Simulation summary

DFT-r2SCAN run on trigonal YMgCu2Ge2 (P-3m1) finished: unscreened Drude plasma frequency ħω_p = 5.00 eV, smallest eigenvalue of the unscreened plasma frequency tensor = 4.68 eV, position of the lowest plasmon resonance = 15.10 eV, solar absorptance of an opaque sample = 48 %, daylight transmittance of a 10 nm film = 32 %, width of the energy range where the principal components of Re ε differ in sign = 0.00 eV
DFT-r2SCAN run on monoclinic Ba2Rh2Sn3 (C2/m) finished: absorptive part of the interband relative permittivity at 3 eV = 10, absorptive part of the interband relative permittivity at 5 eV = 7.3
r2SCAN+rVV10 run on orthorhombic Ba2GaSnS5 (Cmc21) finished: principal component of the electric field gradient at the gallium site = -4.92 ×10²¹ V/m², EFG asymmetry parameter η at the Ga site = 0.48, Ga quadrupolar coupling constant CQ (absolute value) = 20.3 MHz, highest zero-field quadrupole resonance frequency of the Ga nuclei = 10.5 MHz, principal component of the electric field gradient at the tin site = -6.98 ×10²¹ V/m², EFG asymmetry parameter η at the Sn site = 0.43
DFT-r2SCAN run on tetragonal Y5CuGa4 (P4/mmm) finished: B0 = 71 GPa
DFT-r2SCAN run on hexagonal Ba2Ag6Zn3 (P-62m) finished: absorptive part of the interband relative permittivity at 0.5 eV = 76, absorptive part of the interband relative permittivity at 0.75 eV = 38, absorptive part of the interband relative permittivity at 1 eV = 29, absorptive part of the interband relative permittivity at 1.25 eV = 26, absorptive part of the interband relative permittivity at 1.5 eV = 22, absorptive part of the interband relative permittivity at 2 eV = 17
r2SCAN+rVV10 run on monoclinic YAlSe3 (Pm) finished: closest Al–Se contact distance = 2.35 angstrom, closest Y–Se contact distance = 2.80 angstrom
r2SCAN+rVV10 run on tetragonal CsPb2Cl5 finished: in-plane electron effective mass m*ab = 0.51 mₑ, effective electron mass in the c direction = 17 mₑ
DFT-r2SCAN run on hexagonal Rh6In3Sn2B2 (P-62m) finished: average Bader charge of Rh = -0.56 e, average Bader charge of In = 0.68 e, average Bader charge of Sn = 0.56 e, average Bader charge of B = 0.08 e
DFT-r2SCAN run on tetragonal Sc2NiAl8 (P4/mmm) finished: Ni quadrupolar coupling constant CQ (absolute value) = 2.47 MHz, highest zero-field quadrupole resonance frequency of the Ni nuclei = 1.23 MHz
r2SCAN+rVV10 run on Ag2MnGeTe4 (Pmn21) finished: second-order elastic constant C44 = 12.1 GPa, second-order elastic constant C55 = 10.5 GPa, second-order elastic constant C66 = 10.6 GPa
r2SCAN shifted to the HSE06 gap run on monoclinic K3AgPb2O6 (C2/m) finished: long-wavelength refractive index = 2.07, high-frequency dielectric constant = 4.30, refractive index at 589 nm = 2.17, zero-frequency electronic birefringence Δn(0) = 0.117, birefringence (λ = 589 nm) = 0.119, direct absorption edge (α = 1 μm⁻¹) = 1.78 eV
DFT-r2SCAN run on triclinic YMoON2 (P1) finished: n(Y 4d) per atom summed over filled states = 1.2, occupied Y 4d band center relative to the Fermi level = -4.83 eV, n(Mo 4d) per atom summed over filled states = 3.9, occupied Mo 4d band center relative to the Fermi level = -4.90 eV, n(O 2p) per atom summed over filled states = 4.9, occupied O 2p band center relative to the Fermi level = -4.90 eV
r2SCAN+rVV10 run on rhombohedral RbKHg2Br6 (R3) finished: V/N = 32.5 Å^3/atom
r2SCAN+rVV10 shifted to the HSE06 gap run on Cs2InCmI6 (Fm-3m) finished: long-wavelength refractive index = 2.00, high-frequency dielectric constant = 4.00, refractive index at 589 nm = 2.11, direct absorption edge (α = 1 μm⁻¹) = 2.85 eV, calculated energy difference ΔE (absorption onset minus band gap) = 0.23 eV, direct absorption edge (α = 10 μm⁻¹) = 4.07 eV
DFT-r2SCAN run on La5Ga5Al2 (C2/m) finished: formation enthalpy = -0.61 eV per atom
DFT-r2SCAN run on Y5AlSi5 (Cmcm) finished: second-order elastic constant C44 = 52.4 GPa, second-order elastic constant C55 = 83.5 GPa, second-order elastic constant C66 = 66.2 GPa
r2SCAN+rVV10 run on FrMgP (P4/nmm) finished: principal component of the electric field gradient at the francium site = 6.53 ×10²¹ V/m², EFG asymmetry parameter η at the Fr site = 0.00, principal component of the electric field gradient at the magnesium site = 0.82 ×10²¹ V/m², EFG asymmetry parameter η at the Mg site = 0.00, Mg quadrupolar coupling constant CQ (absolute value) = 3.94 MHz, highest zero-field quadrupole resonance frequency of the Mg nuclei = 1.18 MHz
DFT-r2SCAN run on Dy3S2Cl5 (Pnma) finished: n-type DOS effective mass = 4.3 mₑ, Nc at 300 K = 2.3e+20 cm⁻³, CB1–CB2 separation = 0.00 eV, mh* = 1.2 mₑ, valence-band density-of-states effective mass = 2.6 mₑ, effective valence band density of states (300 K) = 1e+20 cm⁻³
r2SCAN+rVV10 run on orthorhombic SrAuBi2 (Cmcm) finished: density of electronic states at εF = 0.31 per eV per atom
DFT-r2SCAN run on orthorhombic ScSi3 (Cmcm) finished: CIE L* = 82, redness (a*) = -1, b* value = 3, C*ab = 4
DFT-r2SCAN run on hexagonal Sr2PdCuP2 (P-6m2) finished: reflectance at 450 nm = 32 %, reflectance at 550 nm = 38 %, reflectance at 633 nm = 30 %, reflectance at 650 nm = 29 %
DFT-HSE06 run on tetragonal HfTiON2 (I4mm) finished: calculated bandgap energy = 2.14 eV
DFT-r2SCAN run on tetragonal Mg3InGa12 (P4/mmm) finished: n(In 5s) per atom summed over filled states = 1.1, occupied In 5s band center relative to the Fermi level = -4.76 eV, n(In 5p) per atom summed over filled states = 1.7, occupied In 5p band center relative to the Fermi level = -4.76 eV, n(Ga 4s) per atom summed over filled states = 1.3, occupied Ga 4s band center relative to the Fermi level = -5.53 eV
DFT-r2SCAN run on tetragonal ScPd14Au (P4/mmm) finished: absorptive part of the interband relative permittivity at 3 eV = 12, absorptive part of the interband relative permittivity at 5 eV = 5.8
DFT-r2SCAN run on trigonal LiEuGaF6 (P-31c) finished: in-plane electron effective mass m*ab = 0.56 mₑ, effective electron mass in the c direction = 0.54 mₑ
DFT-r2SCAN run on orthorhombic La3IrIn2 (Cmmm) finished: principal component of the electric field gradient at the indium site = -8.22 ×10²¹ V/m², EFG asymmetry parameter η at the In site = 0.89, In quadrupolar coupling constant CQ (absolute value) = 153 MHz, highest zero-field quadrupole resonance frequency of the In nuclei = 23.8 MHz
DFT-r2SCAN run on monoclinic NaBiO2 (P2/c) finished: V/N = 15.6 Å^3/atom [experiment: NaBiO2 (C2/c): volume 15.60 Å³/atom (diffraction)]
r2SCAN+rVV10 run on monoclinic Pb5SnSe6 (C2/m) finished: splitting of the top two valence bands = 0.54 eV
DFT-r2SCAN run on tetragonal TaCo4Al3 (I4/mmm) finished: principal component of the electric field gradient at the tantalum site = -1.23 ×10²¹ V/m², EFG asymmetry parameter η at the Ta site = 0.00, Ta quadrupolar coupling constant CQ (absolute value) = 94.1 MHz, highest zero-field quadrupole resonance frequency of the Ta nuclei = 20.2 MHz, principal component of the electric field gradient at the cobalt site = 1.79 ×10²¹ V/m², EFG asymmetry parameter η at the Co site = 0.28
DFT-r2SCAN run on CoIrGa2 (Fm-3m) finished: magnitude of the Co spin magnetic moment with spin-orbit coupling = 1.22 μ_B
DFT-r2SCAN run on trigonal YAgS2 (P3m1) finished: in-plane (ab) hole effective mass = 1.9 mₑ, c-axis hole effective mass = 0.63 mₑ
r2SCAN+rVV10 run on orthorhombic Ba2AgSb (Amm2) finished: absorptive part of the interband relative permittivity at 3 eV = 9.2, absorptive part of the interband relative permittivity at 5 eV = 6.1